DFT results

According to r2SCAN, Ba<sub>3</sub>PtAu<sub>2</sub>As<sub>3</sub> (space group R32) has a D<sub>calc</sub> of 8.331 g/cm3, an avg. NN distance r<sub>NN</sub> of 2.843 Å, a lattice parameter a of 7.734 Å, a c of 14.15 Å, an average nearest-neighbor distance around Au (CN = 3) of 2.615 Å and an average nearest-neighbor distance around Pt (CN = 3) of 2.505 Å.
According to EAM (force field), beta1-Cu<sub>3</sub>Al (+0.75% uniaxial strain along [111]) has an E<sub>strain</sub> of 0.440 meV/atom and a stress along the uniaxial loading direction (positive for tension) of 1.554 GPa.
At the mBEEF level, tetragonal Br2 P1 Sb1 Sr4 (space group I-4m2, No. 119) shows a volume of 35.2 Å3/atom.
According to PBEsol, TiTaRe<sub>2</sub> (space group Pmmm) has a compression modulus of 274 GPa.
According to PET-OMat-S (machine-learned potential), HfTiGa2Sb2 (space group Imma) has a polycrystalline transverse sound velocity of 2.072 km s⁻¹ and a Debye temperature (elastic) of 251.6 K.
According to rSCAN, hexagonal titanium diboride (+2.4% biaxial strain in the (10-10) plane) has a density of states N(E) averaged over approximately E<sub>F</sub> ± 0.2 eV of 0.139 states/eV per atom, an E<sub>strain</sub> of 19.63 meV/atom and a mean biaxial stress (tension positive) of 14.75 GPa.
According to LAK, Fr5HBr4 (space group I4/m) (remark: doubtful: it includes the strain energy of another functional's geometry) has a formation enthalpy of -1.66 eV atom⁻¹.
At the Stillinger-Weber (force field) level, 15R-zinc sulphide (-1.5% uniaxial strain along [1-100]) shows a volume of 19.7 Å3/atom. Measurements on unstrained ZnS (15-layer polytype, R3m) find a volume of 19.85 Å³/atom (diffraction).